Simulation summary

## NiSi₂P₃ [Imm2], +3% [100] uniaxial strain, lateral dimensions fixed
r2SCAN meta-GGA results
remark: doubtful
energy difference ΔE with respect to the unstrained lattice: 9.050 meV/atom

## Cs2Cd2SPo2 [C2/m]
HSE06 hybrid DFT results
cell volume per atom: 40.3 Å³/atom

## Ga₆Se₅S [P3m1], at p = 6 GPa
MACE-MPA-0+D3(BJ) (machine-learned potential) results
lowest q = 0 optical phonon frequency ν_opt (minus sign if imaginary): 19.18 1/cm

## ordered GaP₀.₅As₀.₅ [P3m1], -1% (0001) biaxial strain
SevenNet-0 (machine-learned potential) results
cell volume per atom: 21.9 Å³/atom

## TiNb3Co4Ni2Al2 [Cm]
r2SCAN meta-GGA results
mean interatomic distance between titanium and its 8 nearest neighbouring atoms: 2.620 angstrom
mean interatomic distance between niobium and its 8 nearest neighbouring atoms: 2.646 angstrom

## TaPdAl [I4mm]
r2SCAN meta-GGA results
mass density: 11.29 g/cm3
average nearest-neighbor distance: 2.660 angstrom
unit-cell edge length a: 2.880 angstrom
lattice parameter c: 11.15 angstrom
mean Pd-site bond distance (CN = 12): 2.787 angstrom

## HfSi3C4 [R3m]
OFR2 results
electron effective mass m*: 0.75 m₀

## ZrTi₅N₆ [P4/mmm]
r2SCAN meta-GGA results
unit-cell edge length a: 3.051 angstrom
lattice parameter c: 12.90 angstrom
mass density: 5.734 g/cm3
average nearest-neighbor distance: 2.093 angstrom

## K₄HClBr₂ [P2/m], +2.25% biaxial strain parallel to (001), zero out-of-plane strain
PET-MAD-S 1.6 (machine-learned potential) results
energy difference ΔE with respect to the unstrained lattice: 3.326 meV/atom
average in-plane stress (tensile positive): 0.708 GPa

## BaRh2GeAs [I4mm], +1.5% biaxial strain in the (001) plane
DFT (PBEsol) results
lowest q = 0 optical phonon frequency ν_opt (minus sign if imaginary): 83.33 1/cm

## TaNO [I41md], -0.75% biaxial strain in the (001) plane
HSE06 hybrid DFT results
calculated min. direct gap: 3.077 eV
experimental value: unstrained TaNO (C2/m): smallest direct gap 2.59 eV (powder, optical)

## Be₃HgTe₄ [P4̄3m]
WC results
calculated min. direct gap: 1.033 eV

## TaNbRu4Rh2 [P4/mmm]
r2SCAN meta-GGA results
mean density of states in a window of roughly ±0.2 eV centred on EF: 0.910 states/eV per atom

## Sr₃SSe₂ [P3̄m1], at p = 1 GPa
r2SCAN meta-GGA results
calculated min. direct gap: 3.190 eV

## Hf₈CN [Fm3̄m]
HSE06 hybrid DFT results
mean density of states in a window of roughly ±0.2 eV centred on EF: 0.915 states/eV per atom
Hill shear modulus: 73.58 GPa
Young's modulus (Voigt–Reuss–Hill average): 188.0 GPa
elastic tensor component C11: 227.6 GPa
elastic tensor component C12: 97.56 GPa
elastic tensor component C44: 79.92 GPa

## MgCd₂WO₆ [R3]
HSE06 hybrid DFT results
electron effective mass m*: 0.88 m₀

## SrO [P6₃/mmc], hexagonal wurtzite as starting point
HSE06 hybrid DFT results
calculated min. direct gap: 4.009 eV
experimental value: SrO (Fm-3m): smallest direct gap 5.79 eV (at X, at an unstated temperature, by optical measurements, on a single crystal)

## La₃Au₃SbP₂H₃ [R3]
DFT (PBEsol) results
lowest q = 0 optical phonon frequency ν_opt (minus sign if imaginary): 54.94 1/cm

## MgPd5 [Cmmm]
r2SCAN meta-GGA results
cell volume per atom: 15.1 Å³/atom

## Al₂SiTe [I4̄2d]
DD-RSH-CAM results
calculated min. direct gap: 1.551 eV

## CaPd₂Pt₂Ag [Imm2]
SevenNet-0 (machine-learned potential) results
Hill shear modulus: 41.65 GPa
Young's modulus (Voigt–Reuss–Hill average): 112.9 GPa
VRH Poisson's ratio: 0.356
speed of sound (longitudinal, polycrystalline): 4.036 km s⁻¹
aggregate shear-wave velocity VS: 1.909 km s⁻¹
elastic Debye temperature θD: 243.2 K

## antiperovskite Sr₃SnO
SevenNet-l3i5 (machine-learned potential) results
remark: without LO-TO splitting
top zone-centre optical mode: 220 1/cm

## MgNb₂Ir₃ [P4/mmm]
r²SCAN+D3(BJ)-ATM results
mean density of states in a window of roughly ±0.2 eV centred on EF: 0.749 states/eV per atom

## Tb₂O₂S [P3̄m1]
HISS results
cell volume per atom: 16.6 Å³/atom

## HfMoNiSi₂ [I4̄m2]
HSE12 results
lowest q = 0 optical phonon frequency ν_opt (minus sign if imaginary): 97.52 1/cm

## CsCu₃S₂ [P3̄m1]
DFT (PBEsol) results
cell volume per atom: 26.3 Å³/atom

## Ag2Al [I4/mmm]
optB88-vdW results
mean density of states in a window of roughly ±0.2 eV centred on EF: 0.247 states/eV per atom
average vF: 11.26 10⁵ m/s

## Sn₂HfGeN₄ [Cm], +3% [010] uniaxial strain
r²SCAN+D3(BJ)-ATM results
static εr: 20.0

## TiIrRhAl₆ [P4mm]
WC results
mean density of states in a window of roughly ±0.2 eV centred on EF: 0.568 states/eV per atom

## Ag₃Sb [Pmmn]
HSE06 hybrid DFT results
remark: without LO-TO splitting
top zone-centre optical mode: 133 1/cm

## Pt₃HgO₆ [Cmmm]
r2SCAN meta-GGA results
lowest q = 0 optical phonon frequency ν_opt (minus sign if imaginary): 71.69 1/cm
average lattice thermal conductivity at 300 K: 32.17 W m⁻¹ K⁻¹
orientation-averaged phonon thermal conductivity at 300 K for isotopically pure material: 32.66 W m⁻¹ K⁻¹

## SrMgTe₂ [R3̄m]
HSE06 hybrid DFT results
cell volume per atom: 31.4 Å³/atom